First-principles data

compound	symmetry	case	functional	result	measured
PbO2	Pnnm	at 4.5 GPa	HISS	theoretical smallest direct gap 1.800 eV	-
Zn2Sn2As3Sb	C2	-0.8% biaxial strain in the (001) plane	HSE06 hybrid DFT	theoretical smallest direct gap 0.511 eV; energy relative to the unstrained structure 1.212 meV/atom; mean in-plane normal stress in the tension-positive convention -0.853 GPa	-
Ag2Cu2TiTe4	I-42m	-	GGA-PBEsol	theoretical smallest direct gap 1.054 eV	-
calcium lanthanum tantalum oxide Ca2LaTaO6	No. 12	+2.25% shear deformation between [100] and [010]	HSE06 hybrid DFT	theoretical smallest direct gap 4.832 eV	-
In2Ga2AlSb5	R3m	-	HSE06 hybrid DFT	theoretical smallest direct gap 0.301 eV	-
niobium cobalt silicide NbCoSi	No. 216	-	HSE06 hybrid DFT	theoretical smallest direct gap 1.908 eV; harmonic mean of the directional hole effective masses 0.547 m_e; G_VRH 123.7 GPa; isotropic Young's modulus in the Voigt–Reuss–Hill (VRH) scheme 311.8 GPa; stiffness matrix element C11 385.2 GPa; stiffness matrix element C12 132.9 GPa	-
Bi2O2S	P-3m1	-	HSE06 hybrid DFT	theoretical smallest direct gap 2.871 eV	-
TiGeO4	No. 119	ε_biax = -3% in the (001) plane, all other strains zero	HSE06 hybrid DFT	theoretical smallest direct gap 4.545 eV; energy relative to the unstrained structure 34.47 meV/atom; mean in-plane normal stress in the tension-positive convention -18.03 GPa	-
HgGeF6	R-3	-	HSE06 hybrid DFT	theoretical smallest direct gap 4.898 eV	-
ilmenite-type NaNbO3	R-3	+2% biaxial strain in the (0001) plane, other dimensions held	HSE06 hybrid DFT	theoretical smallest direct gap 5.523 eV	unstrained NaNbO3 (Pbcm): smallest direct gap = 4.45 eV (295 K, spectroscopic ellipsometry)
barium carbonate	No. 160	-	WC	theoretical smallest direct gap 4.699 eV	-
AgCuHgGeSe4	I-4	+0.5% biaxial strain in the (100) plane	HSE06 hybrid DFT	theoretical smallest direct gap 0.408 eV	-
copper magnesium indium selenide Cu2MgIn2Se5	No. 8	-	HSE06 hybrid DFT	theoretical smallest direct gap 0.900 eV	-
LiZrNO	P-6m2	-	HSE06 hybrid DFT	theoretical smallest direct gap 2.728 eV	-
copper mercury gallium sulfide CuHg2GaS4	No. 82	-	r2SCAN meta-GGA	theoretical smallest direct gap 0.179 eV	-
cubic boron nitride	-	-1% strain applied along the [111] axis	HSE06 hybrid DFT	theoretical smallest direct gap 10.43 eV	BN (hexagonal layered, P63/mmc): smallest direct gap = 6.36 eV (film, 300 K, photocurrent excitation spectroscopy)